[rVV10] BrC5Cl3OS [#14]: formation energy = -0.2 eV/atom
[MS2] AsHfSbZr [#156] (remark: doubtful: it includes the strain energy of another functional's geometry): formation energy = -1.0 eV/atom
[r²SCAN+rVV10] Ag3MnTi4 [#123] (remark: doubtful: it includes the strain energy of another functional's geometry): formation energy = 0.0 eV/atom
[BEEF-vdW] IrRu [#51]: formation energy = 0.0 eV/atom
[PET-OMat-S (machine-learned potential)] B2 CuTi [#221]: formation energy = -0.1 eV/atom [experiment: CuTi (P4/nmm): formation enthalpy = -22.25 kJ/mol (calorimetry)]
[GAM] AgCuLiTaTe4 [#16] (remark: doubtful: it includes the strain energy of another functional's geometry): formation energy = -0.2 eV/atom
[r2SCAN meta-GGA] CoPtSi2Ti2 [#160]: formation energy = -0.5 eV/atom
[HSE06 hybrid DFT] TiPt2Si6 [P-3m1] (remark: doubtful: it includes the strain energy of another functional's geometry): formation energy = -0.4 eV/atom
[BEEF-vdW] CuRu3Ti4 [#12] (remark: doubtful: it includes the strain energy of another functional's geometry): formation energy = -0.6 eV/atom
[r2SCAN meta-GGA] RhRuTiTl [#216]: formation energy = -0.3 eV/atom
[PET-OMat-S (machine-learned potential)] C3Ti2Zr2 [#12]: formation energy = -0.8 eV/atom
[PET-OMAD-S (machine-learned potential)] InSTeY [#166] (remark: doubtful: it includes the strain energy of another functional's geometry): formation energy = -1.2 eV/atom
[WC] Al5NiTaTi [#123] (remark: doubtful: it includes the strain energy of another functional's geometry): formation energy = -0.3 eV/atom
[BEEF-vdW] Ba4PtLi [C2/m]: formation energy = -0.3 eV/atom
[MS0] As3Ga8P4Sb [#156] (remark: doubtful: it includes the strain energy of another functional's geometry): formation energy = -0.3 eV/atom
[r²SCAN+rVV10] FeNb2Ni9 [#123] (remark: doubtful: it includes the strain energy of another functional's geometry): formation energy = -0.2 eV/atom